Calculated properties

At the PBE level, YGa2AlN4 (P2/m) shows a Hill-averaged shear modulus G_H of 92.83 GPa and a polycrystalline Young's modulus (Hill) of 234.0 GPa.
At the PBE level, cadmium manganese selenide (CdMnSe2) (R3m) shows a Hill-averaged shear modulus G_H of 14.42 GPa, a polycrystalline Young's modulus (Hill) of 39.27 GPa, a C11 of 71.53 GPa, a C12 of 39.07 GPa, a C13 of 33.15 GPa and a C33 of 73.16 GPa.
According to SevenNet-l3i5 (machine-learned potential), barium strontium hafnium oxide (BaSrHf2O6) (Fm-3m) has a Hill-averaged shear modulus G_H of 97.89 GPa, a polycrystalline Young's modulus (Hill) of 244.2 GPa, a maximum zone-centre vibrational frequency of the computational cell of 812.3 cm-1, an isotropic Poisson ratio (VRH) of 0.247, an isotropic aggregate V_P of 6.132 km/s and an aggregate shear-wave velocity V_S of 3.554 km/s.
At the LDA level, Sc3In2AlN6 (C2/m) shows a Hill-averaged shear modulus G_H of 127.7 GPa and a polycrystalline Young's modulus (Hill) of 320.9 GPa.
According to PET-OMAD-S (machine-learned potential), Ge3As4 (P-43m) has a Hill-averaged shear modulus G_H of 22.55 GPa, a polycrystalline Young's modulus (Hill) of 57.90 GPa, a C11 of 64.74 GPa, a C12 of 34.68 GPa, a C44 of 29.58 GPa and an isotropic Poisson ratio (VRH) of 0.284.
At the rVV10 level, ordered GaSe0.75S0.25 (Cm) shows a Hill-averaged shear modulus G_H of 18.31 GPa, a polycrystalline Young's modulus (Hill) of 46.08 GPa and an isotropic Poisson ratio (VRH) of 0.258.
At the SevenNet-l3i5 (machine-learned potential) level, TiCr3Fe4S8 (P-3m1) (remark: not the ground state; doubtful: it relaxed to a cell whose proportions differ from the given one's by over 8%) shows a Hill-averaged shear modulus G_H of 62.88 GPa, a polycrystalline Young's modulus (Hill) of 163.4 GPa, a C11 of 165.2 GPa, a C12 of 79.33 GPa, a C13 of 136.2 GPa and a C33 of 322.8 GPa.
At the PBE level, CdHgSeTe (P3m1) (remark: doubtful) shows a Hill-averaged shear modulus G_H of 12.16 GPa, a polycrystalline Young's modulus (Hill) of 32.99 GPa, a C11 of 55.23 GPa, a C12 of 34.26 GPa, a C13 of 24.91 GPa and a C33 of 65.49 GPa.
At the PET-OMat-S (machine-learned potential) level, Hf4PtCd (C2/m) shows a Hill-averaged shear modulus G_H of 46.31 GPa, a polycrystalline Young's modulus (Hill) of 123.6 GPa, an isotropic Poisson ratio (VRH) of 0.335, an isotropic aggregate V_P of 3.685 km/s, an aggregate shear-wave velocity V_S of 1.837 km/s and a Debye temperature Θ_D from the average sound velocity of 223.8 K.
According to PET-OMat-S (machine-learned potential), Li2La2In11Ga intermetallic (Fmm2) has a Hill-averaged shear modulus G_H of 19.08 GPa, a polycrystalline Young's modulus (Hill) of 49.98 GPa, a maximum zone-centre vibrational frequency of the computational cell of 218.1 cm-1 and a LiLaIn6–LiLaGa6 mixing energy (P4/mmm endmembers as reference) of 7.813 meV/atom.
At the rigid-ion Morse (force field) level, MgSiO3 (C2/m) shows a Hill-averaged shear modulus G_H of 81.17 GPa, a polycrystalline Young's modulus (Hill) of 205.1 GPa, an isotropic Poisson ratio (VRH) of 0.264, an isotropic aggregate V_P of 8.776 km/s, an aggregate shear-wave velocity V_S of 4.972 km/s and a Debye temperature Θ_D from the average sound velocity of 760.1 K. When MgSiO3 (Pnma) is measured, the shear modulus is 172.9 GPa (polycrystal, Brillouin scattering). When MgSiO3 (bridgmanite, Pnma) is measured, the transverse speed of sound is 6.69 km/s. When MgSiO3 (orthorhombic) is measured, the Poisson's ratio is 0.216 (single crystal, 298 K, Hill average from single-crystal elastic constants, Brillouin scattering). When MgSiO3 (perovskite, Pnma) is measured, the longitudinal speed of sound is 10.94 km/s (298 K). When MgSiO3 (phase not stated) is measured, the Young's modulus is 90 GPa (ceramic) and the Debye temperature is 710 K.
At the SevenNet-0 (machine-learned potential) level, TiCoNi2Al2 intermetallic (P3m1) shows a Hill-averaged shear modulus G_H of 41.27 GPa, a polycrystalline Young's modulus (Hill) of 114.8 GPa, a C11 of 249.8 GPa, a C12 of 153.5 GPa, a C13 of 122.9 GPa and a C33 of 273.5 GPa.